DFT results

According to MACE-MPA-0 (machine-learned potential), B3AlP2Sb2 [P3m1] (remark: doubtful: it relaxed to a cell whose proportions differ from the given one's by over 8%) has an enthalpy of formation of 0.1 eV atom⁻¹. According to GGA-PBEsol, Be₅SSe₄ [R3m] has an elastic stiffness coefficient c13 of 35.93 GPa, an elastic stiffness coefficient c33 of 176.2 GPa, an elastic stiffness coefficient c44 of 49.95 GPa, a Voigt-Reuss-Hill Poisson ratio ν_VRH of 0.223, an isotropic aggregate VP of 6.267 km/s and a polycrystalline transverse sound velocity of 3.740 km/s. At the GGA-PBEsol level, Ca₃Sr₃GeO₈ [C2/m] (+3% biaxial strain in the (001) plane) shows a calculated electronic band gap of 2.0 eV. At the r²SCAN+D4 level, tristrontium diphosphide [C2/m] (remark: doubtful) shows an electron band mass of 0.26 m_0. At the r²SCAN level, GaZnLa [Imm2] shows an average volume per atom of 23 Å³/atom. According to GGA-PBEsol, NiPtSi [P4/nmm] has an elastic stiffness coefficient c33 of 403.0 GPa, an elastic stiffness coefficient c44 of 68.95 GPa, a free-carrier plasma energy averaged over all directions of 3.616 eV, a bare in-plane plasma frequency ωp,ab of 3.794 eV, a Drude ħω_p (c-axis component) of 3.232 eV and a (ρλ)_avg over directions of 29.17 10⁻¹⁶ Ω m². At the GGA-PBEsol level, IrMoGe [Imma] shows an average volume per atom of 15 Å³/atom. At the HSE level, Cd₃LiRbO₄ [Cm] shows a ρ_calc of 5.839 g cm⁻³, a mean nearest-neighbour (NN) spacing of 2.180 Å, a lattice constant a of 12.01 Å, a cell length b of 3.681 Å, a c of 8.708 Å and a β (conventional cell) of 133.2 deg. According to HSEsol, YHfRu2 [P4/mmm] has an average volume per atom of 18 Å³/atom. At the GGA-PBEsol level, AlZn₂Nb [P4/mmm] shows an average volume per atom of 15 Å³/atom. At the HSE level, HfPt2Se4Te2 [P-3m1] shows a calculated electronic band gap of 0.0 eV. At the r²SCAN level, BaAl2Te4 [Cccm] shows a softest optical mode frequency at q = 0 (negative if unstable) of 30.21 cm-1, a directionally averaged lattice thermal conductivity κL at 300 K of 1.599 W m-1 K-1 and an average lattice thermal conductivity of the isotopically pure crystal at 300 K of 1.616 W m-1 K-1. At the rigid-ion Morse (force field) level, NiCoO2 [R-3m] (+1.2% biaxial strain in the (0001) plane) shows a softest optical mode frequency at q = 0 (negative if unstable) of -156.1 cm-1. At the r²SCAN+SOC level, FeBe3 [P4/mmm] (+1.6% uniaxial strain along [110], other dimensions held) (remark: not the ground state) shows a calculated electronic band gap of 0.0 eV. According to r²SCAN+rVV10, PbZr₂GeS₆Se₂ [Cm] has an electron band mass of 0.60 m_0. At the rVV10 level, PdTeO3 [P21/m] shows an electron band mass of 0.71 m_0. At the HSE level, ZnAuYLa [P4mm] shows an average volume per atom of 25 Å³/atom. According to AM05, MgCs₂H₄ [I4/mmm] (-0.8% uniaxial strain along [100]) has an average volume per atom of 20 Å³/atom. As measured, unstrained MgCs2H4 (Pnma) has a volume of 23.59 Å³/atom (diffraction). According to r²SCAN+rVV10, Al₂Ni₃AuTi₂ [P4̄m2] has an average volume per atom of 13 Å³/atom. At the r²SCAN+SOC level, Y4AsBiSb2 [Cmmm] (-3.6% biaxial strain in the (001) plane) shows a calculated electronic band gap of 0.0 eV. According to SevenNet-l3i5+D3(BJ) (machine-learned potential), GaCu₂BSe₄ [I4̄] has an enthalpy of formation of -0.3 eV atom⁻¹. According to GGA-PBEsol, D022 Pd₃Ta has an average volume per atom of 15 Å³/atom. As measured, it has a volume of 15.01 Å³/atom (diffraction). At the r²SCAN level, AlPtSi [P4/nmm] (on the lattice of PtGaSi) shows a ρλ along the c-axis of 16.67 10⁻¹⁶ Ω m². According to r²SCAN+rVV10, Ti3Nb3Au2 [R32] has a N(E) within ~0.2 eV of EF of 0.610 states/eV per atom. According to GGA-PBEsol, ZnCdTe₂ [I4̄2d] has a highest phonon frequency at q = 0 for the cell used in the calculation of 180.9 cm-1. According to HSE, Pd2Cd5Ag [Cmmm] has an average volume per atom of 18 Å³/atom. According to GGA-PBEsol, Zr2VSi2 [P4/mbm] (on the lattice of Nb2VSi2) has a 300 K lattice-scattering resistivity in the basal plane of 12.97 μΩ-cm, a phonon-limited resistivity along the c axis at 300 K of 13.64 μΩ-cm, an electron-phonon coupling parameter of 0.150 and an electronic mean free path ℓ at 300 K of 13.12 nm. At the r²SCAN+D3(BJ) level, h-gallium(II) telluride (-1.2% uniaxial strain along [1-100]) shows an average volume per atom of 30 Å³/atom. In experiments on unstrained GaTe (C2/m), the volume is 29.94 Å³/atom (diffraction). At the HISS level, ScLaS₂ [P4/mmm] shows an average volume per atom of 22 Å³/atom. According to MACE-MPA-0+D3(BJ) (machine-learned potential), BiAgBaS₃ [P2₁/m] has an enthalpy of formation of -1.0 eV atom⁻¹. According to vdW-DF2, RuSrTeO₆ [P312] (at 10 GPa) has an average volume per atom of 14 Å³/atom. At the LDA (VWN) level, Pb₂Fe [I4/mcm] shows a net spin moment of 0.8 μ_B/atom.